Computed values

Cr$_{2}$Ag$_{6}$O$_{8}$BrCl in P4mm, #99, uniaxial strain ε = -1% along [100]
functional: LDA
volume: 15 Å³ per atom

lead chromium tin oxide PbCr$_{2}$SnO$_{6}$ in P4mm, #99
functional: rev-vdW-DF2
volume: 13 Å³ per atom

KLaTi2O6 in Fm-3m
functional: PET-OMAD-S+D3(BJ) (machine-learned potential)
volume: 12 Å³ per atom

CaPt5 in P6/mmm
functional: PET-OMat-S (machine-learned potential)
volume: 19 Å³ per atom

PbCsI$_{2}$Br in Pmmm, #47, P21/m before relaxation
functional: PET-OMat-S+D3(BJ) (machine-learned potential)
volume: 45 Å³ per atom
experimental value: PbCsI2Br (P21/m): volume = 48.16 Å³/atom (295 K, diffraction)

SnGe$_{6}$Pb in Pm, #6
functional: PBE
volume: 28 Å³ per atom

intermetallic AgAuSn$_{8}$ in C222, #21
functional: PBEsol
volume: 25 Å³ per atom

rock-salt InN in Fm-3m, started as rocksalt
functional: PBE
volume: 13 Å³ per atom
experimental value: InN (P63mc): volume = 15.39 Å³/atom (diffraction)

PbGe$_{3}$Se$_{3}$Te in P4/mmm, #123
functional: PBEsol
volume: 25 Å³ per atom

hcp cadmium in P6$_{3}$/mmc, #194, at p = 1.5 GPa
functional: PBEsol
volume: 21 Å³ per atom
experimental value: Cd (P63/mmc) at ambient pressure: volume = 21.59 Å³/atom (diffraction)

silver bismuth chloride AgBiCl$_{4}$ in C2/m, #12
functional: vdW-DF-C09
volume: 26 Å³ per atom

Pb2TiHfO6 in P4mm
functional: vdW-DF-C09
volume: 13 Å³ per atom

rock-salt scandium nitride
functional: MS2
volume: 11 Å³ per atom
experimental value: volume = 11.46 Å³/atom (diffraction)

monoclinic tungsten trioxide in P2$_{1}$/c, #14
functional: PET-OMAD-S (machine-learned potential)
volume: 14 Å³ per atom
experimental value: volume = 13.24 Å³/atom (diffraction)

CuCo2O4 in Fd-3m
functional: PBEsol
volume: 9 Å³ per atom

rutile (titanium dioxide), biaxially strained by +1.5% in the (001) plane
functional: PET-OMat-S (machine-learned potential)
volume: 11 Å³ per atom
experimental value: unstrained TiO2 (P42/mnm): volume = 10.41 Å³/atom (diffraction)